First-principles data

compound  symmetry  method  longitudinal velocity of sound [km/s]  shear sound velocity [km/s]  Debye temperature [K]  observed
AlB2-type CrB₂  -  revPBE+D3  10.1  6.23  1047  Debye temperature 690 K (calorimetric, corrected for antiferromagnetic magnon contribution, low-temperature heat capacity)
Ti₃SiC₂  No. 194  vdW-DF-cx  9.24  5.67  817  longitudinal speed of sound 9000 m/s, transverse speed of sound 5.67 km/s (polycrystal, resonant ultrasound spectroscopy), Debye temperature 784 K (polycrystal, from elastic constants, ultrasonic pulse-echo)
MgO  -  LDA  9.77  6.06  955  longitudinal speed of sound 9.661 km/s (periclase, polycrystal, 298 K, ultrasonic interferometry), transverse speed of sound 5.964 km/s (periclase, polycrystal, 307.6 K), Debye temperature 950 K (from elastic constants, approximate value)
CrB-type NbB  No. 63  optB86b-vdW  8.45  5.18  755  Debye temperature 566 K (calorimetric, traces of Nb3B2, low-temperature specific heat)
W  -  revTPSS  5.34  2.92  388  longitudinal speed of sound 5320 m/s (293 K), transverse speed of sound 2.9 km/s, Debye temperature 400 K (bcc)
EuO  Fm-3m  rev-vdW-DF2  4.72  2.77  362  Debye temperature 350 K (single crystal, from elastic constants, from ultrasonic elastic constants at 78 K)
rocksalt PbTe  -  r²SCAN  3.11  1.82  176  longitudinal speed of sound 2900 m/s, or 2.9 km/s (NaCl type), transverse speed of sound 1610 m/s (rock-salt, ultrasonic), Debye temperature 135.2 K (rocksalt, powder X-ray diffraction)
zincblende CuI  -  BEEF-vdW  3.05  1.57  167  longitudinal speed of sound 2.797 km/s (zincblende, single crystal, 300 K, Hill average of single-crystal constants, ultrasonic pulse), Debye temperature 181 K (zincblende)
Re₂Cd₂O₇  No. 227  vdW-DF2  5.46  2.93  411  Debye temperature 458 K
A15 AlNb₃  -  rVV10  5.41  2.25  278  longitudinal speed of sound 5.76 km/s (polycrystal, 300 K), Debye temperature 290 K
orthorhombic ZnSb  Pbca  rVV10  3.68  2.11  235  longitudinal speed of sound 3.912 km/s (300 K, Hill average of the ultrasonic elastic constants of Balazyuk et al.), transverse speed of sound 2.206 km/s (polycrystal, 295 K, ultrasonic pulse-echo), Debye temperature 225 K (orthorhombic, 80 K)
alpha-Bi2O3  P21/c  revPBE+D3  3.43  1.87  241  Debye temperature 316 K (α)
Ru  -  SCAN  7.17  4.16  579  longitudinal speed of sound 6530 m/s, transverse speed of sound 3.93 km/s (single crystal, 295 K), Debye temperature 600 K (0 K)
alpha-Ti  -  OFR2  6.48  3.46  448  longitudinal speed of sound 6.13 km/s (293 K), transverse speed of sound 3.125 km/s (polycrystal, 295 K), Debye temperature 420 K (compiled low-temperature limit)
hcp Lu  -  vdW-DF3-opt2  3.04  1.82  198  longitudinal speed of sound 2.765 km/s (293 K), transverse speed of sound 1.574 km/s (293 K), Debye temperature 183.2 K (calorimetric, at 0 K)
hcp Zr  -  vdW-DF-cx  4.63  2.22  262  longitudinal speed of sound 4.695 km/s (polycrystal, 298 K, ultrasonic), transverse speed of sound 2250 m/s (hexagonal, 298 K), Debye temperature 290 K (hexagonal)
Ti3AlC2  P63/mmc  optB86b-vdW  8.89  5.53  779  longitudinal speed of sound 8.88 km/s (polycrystal, ultrasonic pulse-echo), transverse speed of sound 5440 m/s, or 5.44 km/s (312 MAX phase), Debye temperature 758 K (312 MAX phase, from elastic constants)
Os  P63/mmc  revPBE  5.77  3.42  463  longitudinal speed of sound 5750 m/s (polycrystal, 293 K), transverse speed of sound 3340 m/s (hcp), Debye temperature 467 K (compiled low-temperature limit)
chalcopyrite CdSnP2  I-42d  optB86b-vdW  4.56  2.44  272  Debye temperature 264 K (chalcopyrite)
A15 Nb₃Ge  -  LDA  5.70  2.81  370  longitudinal speed of sound 5.78 km/s (300 K), transverse speed of sound 2.9 km/s (300 K), Debye temperature 302 K (calorimetric, crystalline, low-temperature limit)
ZnWO4  P2/c  rVV10  5.30  2.57  377  -
TiN  -  vdW-DF-cx  10.1  6.04  941  longitudinal speed of sound 9.4 km/s (Brillouin scattering), transverse speed of sound 5.72 km/s (Brillouin scattering), Debye temperature 636 K (rock-salt (B1))
rutile CrO₂  No. 136  BEEF-vdW  8.79  4.88  743  -
PrNi5  P6/mmm  r2SCAN+rVV10  5.37  2.84  393  Debye temperature 230 K (hexagonal)